Computed values

cubic Zn3CdSe4 [P-43m] was studied in r2SCAN+rVV10, where its average volume per atom equals 23.8 Å^3/atom. orthorhombic ZnLa3O [Imma] was studied in r²SCAN, where its total magnetic moment per atom equals 0.00 μB per atom. Within r²SCAN, a (110)-oriented surface of cubic Al27P26N [F-43m] is found to have a specific surface energy of 1.00 J m⁻². Within r²SCAN, S in an interstitial position (S_i) in tetragonal Nb4SrO6 [P4/mmm] is found to have a change in total magnetic moment of the cell on adding one S atom of 0.00 μB. Within HSE06, monoclinic ZrAl4O8 [C2/m] is found to have an E_f of -3.19 eV/atom. σ-OsNb2 was studied in r²SCAN, where its average volume per atom equals 16.7 Å^3/atom. Within HSE06, cubic Sn2Bi2O7 is found to have a calculated direct gap E_g^dir of 4.22 eV, a theoretical density of 8.56 g/cm^3 and a decomposition energy ΔE_d (compound minus competing phases) of 30 meV per atom. Within r²SCAN, rock-salt CsF is found to have an E_f of -2.86 eV/atom. In the lab, it shows a formation enthalpy of -553.4 kJ/mol (298.15 K, evaluated thermochemical data). monoclinic MoBe35Se36 [Cm] was studied in r²SCAN (remark: the magnetic order is undecided), where its largest site-resolved magnetic moment equals 1.30 μB, its μ_0M_s equals 0.02 T and its FM stabilisation energy against the most favourable competing order equals 0.0 meV per magnetic atom. monoclinic Ti2In2O7 [C2/m] was studied in r2SCAN+rVV10, where its calculated E_gap equals 3.79 eV. Within r²SCAN, tetragonal Cu16Ni47Y [I4/mmm] is found to have a shear modulus G of 80 GPa and an E-modulus of 211 GPa. BiInS2 [R-3m] was studied in r²SCAN, where its theoretical density equals 6.13 g/cm^3, its decomposition energy ΔE_d (compound minus competing phases) equals 168 meV per atom, its E_coh equals 3.04 eV/atom and its electronic DOS g(E_F) equals 0.00 per eV per atom.